First-principles data

Al$_2$Ti$_2$O$_7$ in C2/m
functional: G0W0+BSE
binding energy of the lowest zero-momentum exciton: 0.930 eV
first bright exciton energy E$_X$: 4.583 eV
n$_{BSE}$(589 nm): 2.024

CdAl2C in P63/mmc, on the lattice of GaAl2C
functional: r2SCAN meta-GGA
bulk elastic modulus: 148 GPa

RuNiSi in P4/nmm
functional: r2SCAN meta-GGA
E$_{form}$: -0.45 eV per atom

Y$_4$Ag$_2$ZnGa in R$\bar{3}$m, [1$\bar{1}$00], [11$\bar{2}$0] shear strain component = +1.12%
functional: HSE06 hybrid DFT
DOS within ~0.2 eV of E$_F$: 0.512 states/eV per atom
strain energy: 0.306 meV atom⁻¹
shear stress: 0.381 GPa

n = 2 Ruddlesden–Popper Sr$_3$Ti$_2$O$_7$
functional: r2SCAN meta-GGA
a-axis length: 3.908 Å
c-axis lattice parameter: 20.38 Å
density: 5.020 g/cm^3
avg. NN distance r$_{NN}$: 2.114 Å
minimum first-shell coordination distance d$_{min}$ of Sr: 2.488 Å
distance from strontium to the furthest atom in its first coordination sphere: 2.770 Å
experimental value: a = 3.899, c = 20.315 Å (295 K, powder XRD)

Co$_6$Mn$_5$Fe in C2/m
functional: HSE06 hybrid DFT
remark: doubtful: it relaxed to a cell whose proportions differ from the given one's by over 8%
calculated band gap: 0.00 eV

MnNi$_{10}$ in C2/m
functional: r2SCAN meta-GGA
net magnetization: 0.94 μ_B/atom

BeCd$_3$S$_4$ in P$\bar{4}$3m
functional: r2SCAN meta-GGA
E$_{form}$: -0.85 eV per atom

YAuOS in Cmme, biaxial ε$_∥$ = +2%, (001) plane
functional: GGA-PBEsol
remark: doubtful
electron effective mass m*: 0.20 m_0

Fe$_2$YO in Imma, -0.5% [010] uniaxial strain
functional: PBEsol+DMFT
remark: doubtful: the result may have an error that comes from the set-up or the analysis
maximum PM-phase persistent d-shell moment: 0.993 Bohr magnetons
maximum instantaneous local moment of a d shell: 1.966 Bohr magnetons
quasiparticle mass enhancement 1/Z: 2.513

arsenic monosulfide (AsS) in C2/c, at 6 GPa
functional: r²SCAN+rVV10
calculated band gap: 1.25 eV
experimental value: AsS (realgar, P21/c) at ambient pressure: band gap 2.5 eV

Fe$_6$Al$_2$SnPb$_3$ in Imm2, at 9 GPa
functional: HSE06 hybrid DFT
DOS within ~0.4 eV of E$_F$: 0.328 states/eV per atom
spin polarization near the Fermi level: -3.75 %
highest spin magnetic moment among all atomic sites: 2.845 Bohr magnetons

Ca2Li2STeF2 in P4mm
functional: rev-vdW-DF2
volume per atom: 17.6 A^3/atom

LaLuAsBi in R3m, biaxial ε$_∥$ = +3%, (0001) plane
functional: GGA-PBEsol
DOS within ~0.2 eV of E$_F$: 0.170 states/eV per atom
average v$_F$: 5.545 10⁵ m/s
strain energy: 13.71 meV atom⁻¹
half-trace of the in-plane stress tensor (compression negative): 2.570 GPa

NbMo$_2$Te$_6$ in P$\bar{6}$m2
functional: rev-vdW-DF2
calculated band gap: 0.00 eV

Sc$_2$AsBi in P4/mmm
functional: MS1
E$_{form}$: -1.01 eV per atom